{"compound": "ordered Ga0.5Al0.5Sb", "space_group": "P-4m2, #115", "system": "+1.2% (001) biaxial strain", "method": "DFT (r2SCAN)", "atomic volume [Å³/atom]": 30}
{"compound": "cubic BAs", "method": "MS2", "atomic volume [Å³/atom]": 14, "experiment": "volume 13.63 Å³/atom (diffraction)"}
{"compound": "β-HgS", "space_group": "F-43m, #216", "method": "DFT (PBEsol)", "atomic volume [Å³/atom]": 26, "experiment": "volume 25.05 Å³/atom (diffraction)"}
{"compound": "ordered Zn0.5Hg0.5S", "space_group": "P-4m2, #115", "method": "Stillinger-Weber (force field)", "atomic volume [Å³/atom]": 22}
{"compound": "MgZnO2", "space_group": "P-6m2", "system": "+1% biaxial strain in the (0001) plane", "method": "rigid-ion Morse (force field)", "atomic volume [Å³/atom]": 11}
{"compound": "MoCu2Al", "space_group": "F-43m, #216", "method": "DFT (r2SCAN)", "remark": "doubtful", "atomic volume [Å³/atom]": 14}
{"compound": "cassiterite (SnO2)", "system": "at 8 GPa", "method": "revPBE+D3", "atomic volume [Å³/atom]": 12, "experiment": "SnO2 (P42/mnm) at ambient pressure: volume 11.97 Å³/atom (diffraction)"}
{"compound": "LaCu2Si2", "space_group": "I4/mmm, #139", "method": "DFT (PBEsol)", "atomic volume [Å³/atom]": 17}
{"compound": "beta-ZrNCl", "method": "PBE+D3(BJ)", "atomic volume [Å³/atom]": 17, "experiment": "volume 17.29 Å³/atom (diffraction)"}
{"compound": "rhombohedral Sb", "system": "-1% (0001) biaxial strain", "method": "optB88-vdW", "atomic volume [Å³/atom]": 32, "experiment": "unstrained Sb (R-3m): volume 30.21 Å³/atom (299 K, diffraction)"}
{"compound": "cubic Li2S", "method": "DFT (PBEsol)", "atomic volume [Å³/atom]": 15, "experiment": "volume 15.62 Å³/atom (diffraction)"}
{"compound": "BeZn3Se4", "space_group": "P-43m, #215", "method": "PET-OMAD-S (machine-learned potential)", "atomic volume [Å³/atom]": 21}
{"compound": "YPt5", "space_group": "P6/mmm, #191", "method": "DFT (PBEsol)", "atomic volume [Å³/atom]": 18}
{"compound": "Li3Sb", "space_group": "Fm-3m", "system": "at 3 GPa", "method": "SCAN", "atomic volume [Å³/atom]": 16, "experiment": "Li3Sb (Fm-3m) at ambient pressure: volume 17.64 Å³/atom (diffraction)"}
{"compound": "Na3As-type Na3Sb", "method": "DFT (PBE)", "atomic volume [Å³/atom]": 30, "experiment": "volume 29.48 Å³/atom (diffraction)"}
{"compound": "CsCl-type YTl", "space_group": "Pm-3m", "method": "DFT (PBEsol)", "atomic volume [Å³/atom]": 26, "experiment": "volume 26.39 Å³/atom (diffraction)"}
{"compound": "B1 SrS", "system": "-1.2% [111] uniaxial strain", "method": "PET-MAD-S 1.6+D3(BJ) (machine-learned potential)", "atomic volume [Å³/atom]": 27, "experiment": "unstrained SrS (Fm-3m): volume 27.27 Å³/atom (diffraction)"}
{"compound": "K4ZnAs2", "space_group": "R-3m", "method": "PBE+D3", "atomic volume [Å³/atom]": 36, "experiment": "volume 36.67 Å³/atom (293 K, diffraction)"}
{"compound": "rock salt NaBr", "method": "DFT (PBEsol)", "atomic volume [Å³/atom]": 26, "experiment": "volume 26.65 Å³/atom (305 K, diffraction)"}
{"compound": "w-BN", "space_group": "P63mc", "system": "at 4 GPa", "method": "GFN1-xTB (tight binding)", "atomic volume [Å³/atom]": 6, "experiment": "BN (F-43m) at ambient pressure: volume 5.91 Å³/atom (diffraction)"}
{"compound": "diamond cubic Sn", "method": "PET-OMAD-S (machine-learned potential)", "atomic volume [Å³/atom]": 35, "experiment": "volume 34.19 Å³/atom (diffraction)"}
{"compound": "Au2S", "space_group": "Pn-3m, #224", "system": "at 1 GPa", "method": "DFT (r2SCAN)", "atomic volume [Å³/atom]": 24, "experiment": "Au2S (Pn-3m) at ambient pressure: volume 21.09 Å³/atom (diffraction)"}
{"compound": "LaRu2", "space_group": "P6/mmm, #191", "method": "MACE-MPA-0 (machine-learned potential)", "atomic volume [Å³/atom]": 22, "experiment": "LaRu2 (Fd-3m): volume 19.10 Å³/atom (diffraction)"}
{"compound": "B1 CaO", "system": "+1.5% [001] uniaxial strain", "method": "DFT (PBE)", "atomic volume [Å³/atom]": 14, "experiment": "unstrained CaO (Fm-3m): volume 13.91 Å³/atom (diffraction)"}